Ge1 Ni1 Pd1 Si1 in Pm, monoclinic, uniaxially strained by +1.6% along [100]
functional: DFT-PBEsol
remark: doubtful: the k-mesh, or the interpolation on it, may be too coarse
elastic strain energy: 0.972 meV atom⁻¹
applied uniaxial stress (σ > 0 for tension): 0.397 GPa

O4 Ru1 W1 in Cmmm, orthorhombic, -3% biaxial strain parallel to (010), zero out-of-plane strain
functional: DFT-PBE
calculated bandgap: 0.00 eV

Si2N2O in Cmc21, -4.5% biaxial strain in the (001) plane
functional: DFT-PBEsol
volume: 11.0 Å³/atom
experiment: unstrained Si2N2O (Cmc21): volume 11.76 Å³/atom (diffraction)

B2 NiAl
functional: PW91
DOS within ~0.2 eV of E_F: 0.421 states/eV per atom
average electron speed at the Fermi level: 6.984 10⁵ m/s

Cr2 N5 Ti3 in C2/m, monoclinic
functional: MACE-MPA-0 (machine-learned potential)
enthalpy of formation: -1.25 eV/atom

Cd1 H2 in Fm3̄m, cubic
functional: DFT-r2SCAN
mass per unit volume: 5.852 g/cm^3
⟨d_NN⟩: 2.193 Å
length of lattice vector a: 5.064 Å
mean distance d_avg of the 8 nearest atoms from the Cd site: 2.193 Å

Hf1 Ni2 Sb2 Sr1 in R3m, rhombohedral
functional: SevenNet-0 (machine-learned potential)
remark: without LO-TO splitting
highest optical phonon frequency at Γ: 227 cm-1

stishovite (SiO₂)
functional: DFT-PBEsol
remark: doubtful
energy relative to the P43212 phase: 43.17 meV atom⁻¹